First-principles data

We ran GGA-PBEsol on the (10$\bar{1}$0) face of hexagonal NbCoP (niobium cobalt phosphide) [P$\bar{6}$2m, no. 189] (15.6 Å film) and found that its work function is 3.88 eV. We ran r2SCAN+D3(BJ) on a two-dimensional (2D) nanosheet of orthorhombic VOF$_2$ (vanadium oxydifluoride) [Imm2, no. 44] (2 layers) and found that its largest spin moment on one atom is 1.079 μB. When Se substituting for S (site 2 of 3) in a sheet of W2S3Te (16.7% Se) is calculated with WC (remark: doubtful), the electron affinity is 4.28 eV. When the tetragonal FS$_2$SnSr (100) surface [P4/nmm, no. 129] (7.8 Å film) is calculated with SCAN+rVV10 (remark: doubtful: it includes the strain energy of another functional's geometry), the surface energy is 0.55 J/m2. We ran HSE on the monoclinic CGe$_3$Si (010) surface [Cm, no. 8] (5.5 Å film) (remark: doubtful: it includes the strain energy of another functional's geometry) and found that its surface energy is 0.93 J/m2. When the (100) face of orthorhombic Y$_3$Cu$_2$ intermetallic [Cmmm, no. 65] (4.4 Å film) is calculated with r²SCAN, the calculated band gap is 0.00 eV. When a (110)-oriented film of LaSb (lanthanum antimonide) (about 15 Å thick, with Lu for the outermost La) is calculated with HSE03, the calculated band gap is 0.00 eV. When ZrMo4 [I4/m] is calculated with HSE, the calculated band gap is 0.00 eV. We ran GGA-PBEsol on the (110) face of tetragonal Mg$_5$Zn intermetallic [P4/mmm, no. 123] (6.7 Å film) and found that its surface energy is 0.80 J/m2. We ran r2SCAN+SOC on a Cl$_{S}$ center in orthorhombic ordered Cd$_{0.25}$Hg$_{0.75}$S$_{0.25}$Te$_{0.75}$ [Amm2, no. 38] (1 in 4) (remark: doubtful: it includes the strain energy of another functional's geometry) and found that its substitution energy is -0.14 eV. When monoclinic Na$_2$ThAg$_2$Se$_4$ (sodium thorium silver selenide) [C2/m, no. 12] is calculated with SevenNet-0 (machine-learned potential) (remark: without LO-TO splitting), the highest zone-center phonon frequency is 168 cm-1. When a Fe$_{Co}$ center in tetragonal U$_2$Co$_2$Al intermetallic [P4/mbm, no. 127] (1 in 12) is calculated with GAM, the density of states within about 0.4 eV of the Fermi level is 2.446 states/eV per atom. When Mg substituting for In in Sr2Au4InSn3 [P-4m2] (1 in 4) is calculated with r²SCAN, the lattice constant a is 4.678 Å, the lattice constant c is 11.35 Å, the mean distance from the doped site to its 4 nearest neighbours is 2.765 Å and the change in volume per atom is -0.517 %. We ran HSE on NaLi3Ti4Ir4Sn4 [P-43m] and found that its onset of strong absorption (10 per μm) is 2.211 eV, its reflectance at 589 nm is 45.13 %, its refractive index at 589 nm is 5.091, its extinction coefficient at 589 nm is 0.116, its refractive index at 193 nm is 2.067 and its extinction coefficient at 193 nm is 2.747. We ran HSEsol on a (010) film of Mn2Rh3Ge (about 13 Å thick (on the ordered crystal's own axes)) and found that its net magnetic moment is 1.61 μB/atom. When the (11-20) surface of AuInBi [P63mc] (6.7 Å film) is calculated with HSE (remark: doubtful), the density of states within about 0.2 eV of the Fermi level is 0.421 states/eV per atom. We ran HSE on the (100) surface of Na2AgAsS4 [I-4] (7.0 Å film) and found that its surface energy is 0.17 J/m2. We ran MACE-MPA-0 (machine-learned potential) on CaZrSi2O7 [C2] and found that its shear modulus (Hill average) is 59.57 GPa, its Young's modulus (Hill average) is 155.0 GPa, its Poisson's ratio (Hill average) is 0.301, its longitudinal speed of sound in a polycrystal is 7.727 km/s, its transverse speed of sound in a polycrystal is 4.121 km/s and its elastic Debye temperature is 584.6 K. When rhombohedral Ge$_7$Sb [R3m, no. 160] is calculated with LDA (VWN) (remark: doubtful: the k-mesh, or the interpolation on it, may be too coarse), the density of states within about 0.4 eV of the Fermi level is 0.597 states/eV per atom. We ran LDA on a Si$_{N}$ center (next to 1 Al and 3 Ga) in tetragonal ordered In$_{0.125}$Ga$_{0.625}$Al$_{0.25}$N [P$\bar{4}$m2, no. 115] (1 in 16) and found that its net spin moment of the cell is 0.924 μB and its largest spin moment on one atom is 0.396 μB. In the lab, GeS0.25Se0.75 (alloy, Pnma) shows a band gap of 1.27 eV (nanostructure, diffuse reflectance). We ran optB88-vdW on an I$_{Se}$ center (site 1 of 3) in monoclinic ordered GeS$_{0.25}$Se$_{0.75}$ [P2$_1$, no. 4] (1 in 12) and found that its calculated widest gap near the Fermi level is 0.914 eV and its calculated gap between filled and empty levels is 0.000 eV. When the (100) face of monoclinic Ru$_2$CuAl$_6$ intermetallic [C2/m, no. 12] (8.4 Å film) is calculated with r²SCAN, the surface energy is 1.68 J/m2. When the (100) face of orthorhombic Au$_2$Zn$_3$ intermetallic [Fdd2, no. 43] (9.2 Å film) is calculated with r2SCAN+D4, the surface energy is 0.98 J/m2. We ran r2SCAN+SOC on monoclinic Mg$_2$RhNiSb$_2$ (magnesium rhodium nickel antimonide) [C2/c, no. 15] and found that its density of states within about 0.4 eV of the Fermi level is 0.547 states/eV per atom.